Calculated properties

CaGa₂GeN₄ [I4̄2m]
functional: r2SCAN
energy of formation: -0.61 eV per atom

Ag₂BeSnS₄ [I4̄]
functional: r2SCAN
volume: 21.2 Å³ per atom

BaPd2O4 [I41/a]
functional: Meep, on r2SCAN
wire-grid extinction ratio at 248 nm: 12.2 dB
wire-grid transmittance at 248 nm: 50 %

chalcopyrite MgSnP₂
functional: AMSET without the carriers' screening of phonons (r2SCAN's bands fitted to HSE06's, with spin-orbit coupling)
mobility of electrons at 900 K by AMSET: 71 cm²/(V s)
peak power factor with electrons at 900 K by AMSET: 38.2 μW/(cm K²)
Seebeck coefficient with 10¹⁹ electrons per cm³ at 900 K by AMSET: -339 μV/K
peak figure of merit with electrons at 900 K for an assumed lattice: 0.91
mobility of electrons at 900 K by AMSET along the second-best axis: 71 cm²/(V s)
rate at which polar phonons scatter electrons in the pure crystal at 900 K: 71.2 per ps

K₈Bi₂Te [Immm]
functional: HSE06
theoretical least direct gap: 0.69 eV
density: 3.07 g/cm³
energy above competing phases: 22 meV/atom

PtCdBi [F4̄3m]
functional: r2SCAN+rVV10
energy of formation: -0.30 eV per atom

24R-SiC [R3m]
functional: r2SCAN+rVV10
energy of formation: -0.32 eV per atom
experiment: SiC (F-43m): formation enthalpy -73.1 kJ/mol (give or take 0.033, at 298 K)

Zr4BN3 [Pm-3m]
functional: r2SCAN
density: 6.87 g/cm³
energy above competing phases: 21 meV/atom
cohesive energy: 7.08 eV/atom
states at Fermi level: 0.30 per eV per atom